Simulation summary

When AgCl (Fm-3m) is measured, the volume is 21.33 Å³/atom (diffraction). Calculations on rock-salt silver chloride with r²SCAN yield a mean atomic volume of 21.3 Å^3/atom. When Th2Cu (I4/mcm) is measured, the volume is 26.00 Å³/atom (diffraction). With r²SCAN, we obtain for Th2Cu [I4/mcm] a mean atomic volume of 25.5 Å^3/atom.